Simulation summary

## TiNb2CN2 (space group P-3m1), neutral H interstitial, 24-atom cell, from the pure elements
PET-OMAD-S (machine-learned potential) results
E$_f$: 1.39 eV

## Ru3IrNi2Al6 (space group P4mm), neutral Al vacancy (next to 6 Al, 2 Ir, 2 Ni and 4 Ru), 24-atom cell
PBEsol results
electronic density of states near the Fermi level (within about 0.4 eV): 0.523 states/eV per atom

## Fe$_3$O$_4$ (space group Fd$\bar{3}$m, no. 227)
PBEsol results
remark: not the ground state
electronic density of states near the Fermi level (within about 0.4 eV): 0.871 states/eV per atom
spin polarisation in the vicinity of the Fermi level: -92.57 %
max. atomic spin moment m$_s$: 3.358 μ_B
experimental value: ordered moment = 4 μB (powder, for Fe, 298 K, A (tetrahedral) site, room temperature uncertain)

## C$_2$SiTi(11$\bar{2}$0) surface (space group P6$_3$mc, no. 186), thickness t = 6.4 Å
PBE results
calculated band-gap energy: 0.71 eV

## MnNiP (space group P$\bar{6}$2m, no. 189), Cu incorporated on the Ni sublattice, 16.7% Cu doping
PBEsol results
remark: doubtful: the average over energy may be far from the value at the Fermi level itself, and can even change the other way
spin polarisation in the vicinity of the Fermi level: -46.51 %

## As$_3$Ga$_4$In$_2$P$_3$ (space group Cm, no. 8)
PET-OMAD-S (machine-learned potential) results
K$_0$: 66 GPa

## AuNi$_2$(100) surface (space group C2/m, no. 12), thickness t = 13.1 Å
LDA results
electronic density of states near the Fermi level (within about 0.2 eV): 1.643 states/eV per atom
spin polarisation in the vicinity of the Fermi level: -76.23 %
max. atomic spin moment m$_s$: 0.665 μ_B

## FeB-type SiTi(001) surface (space group Pnma, no. 62), thickness t = 10.0 Å
LDA results
electronic density of states near the Fermi level (within about 0.2 eV): 0.885 states/eV per atom

## In2GaAsSb2 (space group Imm2), (010) surface, 20.2 Å film
PBE results
surface energy σ: 0.38 J m⁻²

## FeGaMo(100) surface (space group I4mm, no. 107), thickness t = 5.7 Å
revPBE results
remark: doubtful: it includes the strain energy of another functional's geometry
surface energy σ: 2.16 J m⁻²

## HfZr2TiN2 (space group Amm2), (010) surface, 7.7 Å film
vdW-DF-C09 results
E$_{vac}$ − E$_F$: 2.79 eV

## diaspore (AlHO$_2$) (space group Pnma, no. 62), (110) facet, thickness t = 5.5 Å
HSE06 results
remark: doubtful: the cells may differ in a second way, such as a distortion that only some of them made, so their differences needn't come from the stated change
calculated band-gap energy: 5.09 eV

## O$_4$TiZr(100) surface (space group Pmma, no. 51), thickness t = 7.8 Å
HSE06 results
CBM depth below vacuum: 3.68 eV

## HfPt$_3$S$_3$SeTe$_4$, ultrathin sheet
PBE results
E$_{vac}$ − E$_F$: 4.43 eV

## BiLiO$_3$ (space group R$\bar{3}$c, no. 167)
TPSS results
calculated lowest direct band-gap energy E$_{dir}$: 0.700 eV
experimental value: BiLiO3 (Pccn): band gap = 1.63 eV

## RuP, (100) film, about 8 Å thick, with Sb for the outermost P
r2SCAN results
electronic density of states near the Fermi level (within about 0.2 eV): 0.635 states/eV per atom

## Bi$_2$SiZn(11$\bar{2}$0) surface (space group R3m, no. 160), thickness t = 9.0 Å
PBE+D4 results
remark: doubtful
electronic density of states near the Fermi level (within about 0.2 eV): 0.196 states/eV per atom

## MoSe$_2$Te$_2$W (space group P$\bar{6}$m2, no. 187)
rev-vdW-DF2 results
enthalpy of formation: -0.34 eV atom⁻¹

## Be$_4$NiSi (space group F$\bar{4}$3m, no. 216), neutral antisite Be on the Ni sublattice, vs. pure elements, 24 atoms/cell
PET-OMat-S (machine-learned potential) results
E$_f$: 2.06 eV

## zinc-blende CdSe (space group F-43m)
Stillinger-Weber (force field) results
cell volume per atom: 27.7 Å³ per atom
experimental value: CdSe (P63mc): volume = 28.05 Å³/atom (diffraction)

## NbRu3Al2 (space group Cmmm), (010) surface, 6.4 Å film
PBE results
remark: doubtful: it includes the strain energy of another functional's geometry
surface energy σ: 2.16 J m⁻²

## CGeSi (space group P3m1, no. 156), neutral vacancy on the Si sublattice (3-fold site), 24 atoms/cell
PBEsol results
electronic density of states near the Fermi level (within about 0.4 eV): 0.149 states/eV per atom

## AlGaP$_2$ (space group P$\bar{4}$m2, no. 115), neutral antisite P on the Al sublattice, vs. pure elements, 32 atoms/cell
PBE+D3 results
E$_f$: 3.03 eV

## C$_3$HfZr$_2$ (space group Immm, no. 71)
SevenNet-0 (machine-learned potential) results
mixing energy relative to ZrC and HfC in the Fm$\bar{3}$m structure: -0.734 meV atom⁻¹